[HSE] Ag2Au6Mn (C2/m), +2.4% (100) biaxial strain: net magnetic moment μ = 0.52 Bohr magnetons per atom
[SOGGA] Co4V3Si (Pmmm): net magnetic moment μ = 0.81 Bohr magnetons per atom
[GGA-PBEsol] Mn3CaSiGe3O12 (R-3) (remark: not the ground state): net magnetic moment μ = 0.75 Bohr magnetons per atom
[optB88-vdW] Rh5Fe (P4/mmm), at 10 GPa (remark: not the ground state): net magnetic moment μ = 0.37 Bohr magnetons per atom
[vdW-DF-cx] Mn6CAs2 (P-31m), pressure: 10 GPa: net magnetic moment μ = 0.00 Bohr magnetons per atom
[GGA-PBEsol] CuNi3Co4 (P2/m), uniaxially strained by -1% along [010]: net magnetic moment μ = 1.04 Bohr magnetons per atom
[GGA-PBEsol] Ag2NiPd9 (P4/mmm), -2% (001) biaxial strain (remark: doubtful: the k-mesh, or the interpolation on it, may be too coarse): net magnetic moment μ = 0.11 Bohr magnetons per atom
[HSE] FeRuBi2O6 (P4/mmm): net magnetic moment μ = 0.62 Bohr magnetons per atom
[SCAN] Ni4PtFe3 (Pmmm): net magnetic moment μ = 1.49 Bohr magnetons per atom
[LDA] CuNpS2 (P2_1/c): net magnetic moment μ = 1.00 Bohr magnetons per atom
[r2SCAN+SOC] Hf5TaVC3 (P3m1): net magnetic moment μ = 0.18 Bohr magnetons per atom
[HSE12s] SnMnPAs (I2_12_12_1) (remark: not the ground state; doubtful: the result may owe much to the strain of another method's geometry): net magnetic moment μ = 1.21 Bohr magnetons per atom
[PBEsol+SOC] UPSe (P4/nmm), uniaxially strained by +2.4% along [001]: net magnetic moment μ = 0.54 Bohr magnetons per atom [expt.: unstrained UPSe (I4/mmm): saturation moment per atom = 0.3433 μB (5 K, spontaneous moment from easy-axis magnetisation)]
[HSE12s] Fe2S3N (Pm): net magnetic moment μ = 0.17 Bohr magnetons per atom
[GGA-PBEsol] RhMnAsO (Pmmn), parallel spins: net magnetic moment μ = 1.07 Bohr magnetons per atom
[r²SCAN] BaVAs2O8 (C2/m), at 5 GPa: net magnetic moment μ = 0.08 Bohr magnetons per atom